Calculated properties

Compound & Space group & Case & Method & Remark & Result & experiment \\
\hline
orthorhombic Ag8Cu8PO11 & #21 & - & AM05 & - & mean density of states in a window of roughly ±0.4 eV centred on EF 0.324 states/eV per atom & - \\
tetragonal Mg2Sc2Co & #139 & - & DFT (PBEsol) & - & mean density of states in a window of roughly ±0.2 eV centred on EF 0.595 states/eV per atom; spin polarization ratio near the Fermi energy 0.17 %; largest on-site spin moment 0.671 Bohr magnetons & - \\
orthorhombic Pb3S2Se & #71 & (100) surface plane, 8.4 Å thick layer & SG4 & - & theoretical band-gap energy 1.3 eV & - \\
orthorhombic Mg2Ag3In & #65 & neutral interstitial carbon, 36-atom cell, μi = μi(pure element) & DFT (LDA) & doubtful: it includes the strain energy of another functional's geometry & energy of formation 3.4 eV & - \\
tetragonal Cs2TeCl4I2 & #139 & - & DFT (LDA) & - & theoretical Eg^dir 2.137 eV & - \\
Fe7Co & P-6m2 & (11-20) surface, 3.6 Å film & DFT (r2SCAN) & doubtful: the cells may differ in a second way, such as a distortion that only some of them made, so their differences needn't come from the stated change & surface energy γ 0.6 J/m² & - \\
HfGeN2O & Cc & (010) surface, 9.3 Å film & SG4 & doubtful: the cells may differ in a second way, such as a distortion that only some of them made, so their differences needn't come from the stated change & theoretical Eg^dir 1.766 eV & - \\
HfZr2S3Se3 & - & neutral sulfur vacancy defect (next to 1 Hf and 2 Zr) in a sheet, 27-atom simulation cell & HSEsol & - & valence band maximum below the vacuum level 5.0 eV & - \\
mitrofanovite Pt3Te4 & - & lithium at the platinum position (next to 3 Pt and 3 Te), substitution level 1/12 & r2SCAN+SOC & doubtful: it includes the strain energy of another functional's geometry & ΔE_sub 0.7 eV & - \\
tetragonal BaZrO3 & #140 & - & mBJ & - & theoretical band-gap energy 4.2 eV & BaZrO3 (perovskite, Pm-3m): band gap = 5.0 eV (powder, optical spectroscopy) \\
BaAgSeF & P4/nmm & (100) surface, 6.5 Å film & DFT (r2SCAN) & - & theoretical Eg^dir 1.394 eV & - \\
orthorhombic LaCoAl & #57 & (100) surface plane, 11.1 Å thick layer & vdW-DF3-opt1 & - & mean density of states in a window of roughly ±0.2 eV centred on EF 0.811 states/eV per atom & - \\